First-principles data

LDA (VWN) gives mercury dibromide (HgBr2) in P4_2/nmc (-2% biaxial strain in the (001) plane) a theoretical band-gap energy of 1.1 eV. Experiment gives unstrained HgBr2 (Cmc21) a band gap of 3.3 eV. GGA-PBE gives GaAl3N4 in P3m1 a crystallographic density Dx of 3.931 g/cm^3, a mean nearest-neighbour distance of 1.914 Å, a lattice parameter a of 3.150 Å, a c-axis length of 10.16 Å and an avg. NN distance at the Ga site (4 neighbors) of 1.953 Å. HSE06@PBE gives wurtzite cadmium monosulfide in P6_3mc a theoretical band-gap energy of 2.0 eV. In the lab, it shows a band gap of 2.4 eV (greenockite). PET-OMat-S (machine-learned potential) predicts that NbVN2 in P3m1 has a bulk modulus of 216 GPa. GGA-PBEsol predicts that Sc3Ta3Cd2 in P-4m2 has a density of electronic states g(E) within roughly 0.2 eV on either side of the Fermi level of 0.770 states/eV per atom. GGA-PBEsol predicts that MnFeNi6 in P4/mmm (-2.25% biaxial strain in the (110) plane) has a magnetization M of 1.2 Bohr magnetons per atom. SevenNet-l3i5 (machine-learned potential) gives TiW2NbCo8 in P3m1 a V/N of 12 Å³/atom. DFT-LDA predicts that Ba2ZrSnO6 in P4/mmm (remark: doubtful: it includes the strain energy of another functional's geometry) has a ΔEf of -3.1 eV per atom. r²SCAN gives VCuBr2F in P2/m (at 5 GPa) a magnetization M of 0.6 Bohr magnetons per atom. PBE+D3(BJ) gives Sn4S5Se3 in Cm (Cm order with 33% unlike pairs) a ΔEf of -0.5 eV per atom. GGA-PBE gives CeSb in Fm-3m (+2% biaxial strain in the (001) plane) (remark: doubtful) a density of electronic states g(E) within roughly 0.2 eV on either side of the Fermi level of 3.767 states/eV per atom and a spin polarisation in the vicinity of the Fermi level of 90.52 %. PBE+U gives Rb3NiO3 in P21/c a V/N of 21 Å³/atom. GGA-PBE gives dimolybdenum nitride (Mo2N) in I4_1/amd a density of electronic states g(E) within roughly 0.2 eV on either side of the Fermi level of 0.677 states/eV per atom. GGA-PBEsol predicts that TiAu2 in I4/mmm (-0.8% biaxial strain in the (001) plane) has a V/N of 16 Å³/atom. In experiments on unstrained TiAu2 (I4/mmm), the volume is 16.74 Å³/atom (diffraction). GGA-PBEsol predicts that SnWO5 in Pmc21 (-1% uniaxial strain along [001]) has a hole conductivity effective mass (directional harmonic mean) of 4.349 m0, a strain energy of 0.192 meV per atom and a uniaxial tensile stress (negative in compression) of -0.324 GPa. GGA-PBEsol predicts that Ga3AsSb2 in I-4m2 (-2.4% uniaxial strain along [001]) has a mean transverse strain ε_trans of 0.811 %. AM05 predicts that HfNbO4 in Cmmm has a density of electronic states g(E) within roughly 0.2 eV on either side of the Fermi level of 0.510 states/eV per atom. HSE predicts that a sheet of In2TeSe (-1% biaxial strain in its plane) has a CBM depth below vacuum of 3.5 eV. MACE-MPA-0 (machine-learned potential) gives Na4ZnPAs in R3m an elastic stiffness coefficient c44 of 7.66 GPa, a νH of 0.301, a speed of sound (longitudinal, polycrystalline) of 4.371 km/s, an isotropic aggregate VS of 2.333 km/s and an elastic Debye temperature θD of 262.0 K. MS2 gives 3R-WS2 in R3m (-3.6% biaxial strain in the (0001) plane, other dimensions held) an average electron effective mass of 0.42 m0. GGA-PBE predicts that NaSbTe2 in P4/mmm (remark: doubtful: it includes the strain energy of another functional's geometry) has a ΔEf of -0.3 eV per atom. r²SCAN predicts that Fe2Rh3In in P-3m1 (+1% biaxial strain in the (11-20) plane) has a magnetization M of 1.5 Bohr magnetons per atom. r²SCAN predicts that MgZn7S6Se2 in P3m1 (-1.5% biaxial strain in the (0001) plane) has an out-of-plane strain ε⊥ for the (0001) orientation of 0.978 %. DFT-LDA predicts that Co2AlPb2 in P-3m1 (+2% biaxial strain in the (0001) plane) (remark: doubtful) has a c-axis length of 6.356 Å. SevenNet-l3i5 (machine-learned potential) gives Mn2Ni4HgGe in R-3m a ΔEf of -0.1 eV per atom. MS2 gives GeSiO4 in I-4 an average electron effective mass of 0.53 m0. GGA-PBEsol gives a sheet of tantalum disulphide (TaS2) a workfunction of 5.1 eV. GGA-PBEsol predicts that Ga3AlO6 in R3 (-1.2% uniaxial strain along [1-100]) has a strain energy of 1.402 meV per atom and a uniaxial tensile stress (negative in compression) of -3.769 GPa. PBEsol0 gives In2Ga3P5 in R3m (at 2 GPa) a theoretical band-gap energy of 2.4 eV. Experiment gives Ga0.6In0.4P (alloy, F-43m) a band gap of 1.85 eV (approximate, 30-35 nm film made by In ion implantation into GaP(111) and annealing). GGA-PBEsol gives aluminum(III) oxide (Al2O3) in R-3 (-1.5% biaxial strain in the (0001) plane) a V/N of 9 Å³/atom. In experiments on unstrained Al2O3 (R-3c), the volume is 8.53 Å³/atom (diffraction). GGA-PBE gives Sn2SeTe in R-3m a V/N of 30 Å³/atom. rSCAN predicts that NiSi2 in Fm-3m has a V/N of 13 Å³/atom. As measured, it has a volume of 13.17 Å³/atom (diffraction).